- rhombohedral GaO4TlZn [R3m]: DFT (PBE) enthalpy of formation -1.27 eV per atom
- trigonal GaGe2ScTe5 [P3m1]: rev-vdW-DF2 enthalpy of formation -0.42 eV per atom
- monoclinic Al2As3Ga2P [Cm]: DFT (PBE) enthalpy of formation -0.43 eV per atom
- tetragonal GePb3Te4 [P4/mmm]: DFT (PBEsol) enthalpy of formation -0.26 eV per atom
- LaAuTi2O6 [P4/mmm]: DFT (PBEsol) (remark: doubtful: it includes the strain energy of another functional's geometry) enthalpy of formation -2.65 eV per atom
- LiSnO3 [P4mm]: DFT (PBEsol) enthalpy of formation -1.33 eV per atom
- orthorhombic tridymite (SiO2) [C2221]: r2SCAN+rVV10 (remark: doubtful: it includes the strain energy of another functional's geometry) enthalpy of formation -3.06 eV per atom; vs measured: SiO2 (P3121): formation enthalpy -3.147 eV/atom (298 K, Kubaschewski thermochemical tables)
- Y3AlO6 [R-3]: DFT (PBEsol) (remark: doubtful: it includes the strain energy of another functional's geometry) enthalpy of formation -3.38 eV per atom
- orthorhombic CSi5Sn2 [Cmm2]: SCAN (remark: doubtful: it includes the strain energy of another functional's geometry) enthalpy of formation 0.38 eV per atom
- tetragonal BaCdFP [P4/nmm]: RPBE enthalpy of formation -1.77 eV per atom
- orthorhombic Au7Gd3Li2Sn2 [Pnnm]: PBE+U enthalpy of formation -0.58 eV per atom
- hexagonal Al5CuRu [P-6m2]: DFT (PBE) enthalpy of formation -0.14 eV per atom
- rhombohedral BiNi2SbY2 [R3m]: DFT (PBE) (remark: doubtful: it includes the strain energy of another functional's geometry) enthalpy of formation -0.80 eV per atom
- tetragonal Ge2LaRh2 [I4/mmm]: DFT (LDA) enthalpy of formation -0.93 eV per atom
- orthorhombic AuIn8Pd [C222]: DFT (PBE) enthalpy of formation -0.16 eV per atom
- Ca2RuO4 [Cmce]: DFT (PBEsol) (remark: doubtful) enthalpy of formation -2.22 eV per atom
- trigonal Cu2GaO4Sc [P-3m1]: DFT (PBEsol) enthalpy of formation -1.90 eV per atom
- cubic FeH6MgSr [F-43m]: DFT (PBE) enthalpy of formation -0.35 eV per atom
- cubic C3NSc4 [Pm-3m]: MACE-MPA-0 (machine-learned potential) enthalpy of formation -0.59 eV per atom
- wurtzite CSi, initial structure: wurtzite: DFT (PBEsol) enthalpy of formation -0.27 eV per atom; vs measured: CSi (β, cubic, F-43m): formation enthalpy -0.337 eV/atom (298 K)
- tetragonal CuMo9PtTi [P4mm]: DFT (LDA) (remark: doubtful: it includes the strain energy of another functional's geometry) enthalpy of formation 0.11 eV per atom
- monoclinic Ge4SSeTe2 [C2/m]: PET-OMAD-S (machine-learned potential) enthalpy of formation -0.16 eV per atom
- hexagonal BGa6Si2 [P-62m]: revPBE (remark: doubtful: it includes the strain energy of another functional's geometry) enthalpy of formation 0.34 eV per atom
- hexagonal Ga2NP [P-6m2]: rVV10 enthalpy of formation 0.33 eV per atom
- rhombohedral Hf5N8Sn [R-3m]: DFT (PBE) enthalpy of formation -1.29 eV per atom
- orthorhombic Ga5TiV [Pmc21]: DFT (r2SCAN) enthalpy of formation -0.34 eV per atom
- tetragonal BaMgMoO8W [I-4]: DFT (PBEsol) enthalpy of formation -2.39 eV per atom
- rhombohedral Ge3MnSSe3 [R3m]: DFT (PBE) enthalpy of formation -0.24 eV per atom
- trigonal Cl3Cs2Na [P-3m1]: DFT (PBE) enthalpy of formation -1.92 eV per atom
- Sn2CO6 [C222]: DFT (PBEsol) (remark: doubtful: it includes the strain energy of another functional's geometry) enthalpy of formation -1.13 eV per atom
- Nb2CGe MAX phase [P63/mmc]: PET-OMat-S (machine-learned potential) enthalpy of formation -0.57 eV per atom
- cubic CsF6NaNi [F-43m]: DFT (PBE) enthalpy of formation -2.11 eV per atom